crystal, symmetry, method, computed energy band gap [eV], observed
potassium tantalate (KTaO3), Pm-3m, HSE06+D3, 3.64, "band gap 3.5 eV (powder, diffuse reflectance)"
Ba2HgAs2, Pmm2, r²SCAN+rVV10, 0.08, -
Ba2HfSbO6, R3m, HSE06, 3.30, -
Zr3I2Br4, Cm, vdW-DF-cx, 0.52, -
zinc imide (ZnNH), Pca21, HSE06, 1.95, -
SnIF, Pnma, HSE06, 3.19, -
Sr2UN3Br, P63/mmc, HSE06, 2.09, -
KSb(PO4)2, R-3, HSE06, 5.22, -
K2GeCl6, P63mc, HSE06, 3.54, -
Y3O4Br, R-3m, HSE06, 4.79, -
K2NaLuCl6, Fm-3m, HSE06, 6.32, -
CsCaICl2, I4/mcm, DD-r²SCANH with spin-orbit coupling, 7.42, -
Tl3(HSeO3)(SeO4)·2H2O, P1, r²SCAN+rVV10, 3.56, -
Rb2AgPdCl5, I4mm, HSE06, 1.48, -
Mg3Cu2Sn3, Cmmm, r2SCAN, 0.00, -
rubidium pyroselenite (Rb2Se2O5), P1, GW (G0W0 from r²SCAN), 6.51, -
RbBiO2, Ima2, HSE06, 2.68, -
CuScCl4, Pc, HSE06, 3.49, -
LiBe2(BO3)F2, R32, r²SCAN+rVV10, 5.16, -
KBa4Sb3O, I4/mcm, DD-r²SCANH with spin-orbit coupling, 1.93, -
Be2SnS4, I-4, r2SCAN, 2.17, -
La2Zn6Ge3, P-62m, r2SCAN, 0.00, -
La3Si3F2, Cmcm, r²SCAN+rVV10, 0.00, -
HfPdGe, F-43m, HSE06, 0.80, -
CaMgIn2, Fm-3m, HSE06, 0.00, -
LiZnSb, F-43m, DD-r²SCANH with spin-orbit coupling, 0.95, -
K2Cu2Te5, Cmcm, r²SCAN+rVV10, 0.00, -
Au3TaTe4, P-43m, PBEsol, 1.08, -
Rb3Sb2Br9, P-3m1, HSE06, 2.33, optical gap 2.48 eV
LaTiNbO6, R3, r2SCAN, 2.61, -
Cs2Na2H3F, P4/nmm, r²SCAN+rVV10, 3.25, -
rubidium cadmium bromide (RbCdBr3), I4/mcm, HSE06, 2.60, -